r²SCAN + spin-orbit coupling gives electrons in the conduction band of WO3 [Cmcm, orthorhombic] a thermopower S with 1e+18 carriers/cm³ at 600 K of -590 μV/K, a thermopower S with 1e+19 carriers/cm³ at 600 K of -396 μV/K, a thermopower S with 1e+20 carriers/cm³ at 600 K of -228 μV/K and a thermopower S with 1e+21 carriers/cm³ at 600 K of -80 μV/K.
r²SCAN predicts that U2OsC2 [I4/mmm] has a net magnetization of 0.00 μB per atom.
r²SCAN+rVV10 predicts that ZnCdTe2 [I-42d, tetragonal] (300 K) has a lattice contribution to the thermal conductivity of 5.3 W/m-K, a lattice thermal conductivity without isotope scattering of 5.4 W/m-K, a phonon thermal conductivity κph in grains of size 100 nm of 2.4 W/m-K, a phonon thermal diffusivity of 4.1 mm²/s, a CV per unit volume of 1.29 MJ/(m³ K) and a specific-heat-weighted anharmonic phonon linewidth in percent of frequency of 1.5. As measured, Cd0.5Zn0.5Te (alloy, F-43m) has a thermal conductivity of 2.473 W/(m K) (295 K, photopyroelectric diffusivity and effusivity).
r²SCAN gives alumotantite (TaAlO4) (300 K) a κph ∥ a of 14 W/m-K, a κ_lat (b axis) of 6.9 W/m-K and a κph ∥ c of 13 W/m-K. When TaAlO4 (C2/m) is measured, the thermal conductivity is 3.9 W/(m K) (polycrystal, 94.5% dense, 298 K, laser flash with DSC heat capacity).
r²SCAN + spin-orbit coupling predicts that free holes in AuPrGe [P63mc, hexagonal] (remark: The undoped crystal's own electrons and holes change the coefficient by 10 μV/K or more up to 10²¹ per cm³ at 300 K, up to 10²¹ at 600 K and up to 10²¹ at 900 K, and the second set's often at heavier doping and lower temperature too. Those values, of which some even have their sign reversed, hang on the overlap, and on giving electrons and holes the same relaxation time. r2SCAN can close a real gap. In the DFT code and without spin-orbit coupling, HSE06 gives these bands no gap) has a largest ratio of power factor to scattering time at 600 K of 0.019 ×10¹⁰ W/(m K² s) and a largest ratio of power factor to scattering time at 900 K of 0.030 ×10¹⁰ W/(m K² s).
r²SCAN+rVV10 gives Cs2BeCrS4 [Fddd] (remark: without LO-TO splitting) a highest phonon wavenumber at q = 0 (without LO–TO splitting) of 550 cm-1.
r²SCAN and r²SCAN+rVV10 predicts that ilmenite SnTiO3 has an εs of 22.8.
r²SCAN + spin-orbit coupling predicts that AgHgVO4 [C2] has an intrinsic charge-carrier density (ni, 900 K) of 1.8e+16 cm⁻³.